crystal & space group & case & functional & result & measured \\
\hline
Ba8Pd3P & R-3m & - & HSEsol & density of electronic states g(E) within roughly 0.4 eV on either side of the Fermi level 0.647 states/eV per atom & - \\
gamma′-AlNi$_{3}$ & Pm-3m & - & DFT-r2SCAN & density of electronic states g(E) within roughly 0.4 eV on either side of the Fermi level 0.619 states/eV per atom; electron spin polarization in an energy window around E$_{F}$ -50.73 %; maximum spin magnetic moment on a single atom 0.326 μB & ordered moment 0.075 μB (cubic Cu3Au type (L1_2), for Ni, magnetisation) \\
strontium ruthenium nickel oxide (SrRuNiO$_{6}$) & P312 & Mn substitutional on Ru, 12.5% Mn doping & DFT-PBEsol & density of electronic states g(E) within roughly 0.4 eV on either side of the Fermi level 0.483 states/eV per atom; electron spin polarization in an energy window around E$_{F}$ 35.97 %; total spin magnetic moment of the cell 14.85 μB; maximum spin magnetic moment on a single atom 1.649 μB & - \\
CaYPt4Sn2 & P-6m2 & neutral Pt vacancy (next to 1 Ca, 4 Pt, 3 Sn and 3 Y), 32-atom cell & DFT-r2SCAN & density of electronic states g(E) within roughly 0.4 eV on either side of the Fermi level 0.473 states/eV per atom & - \\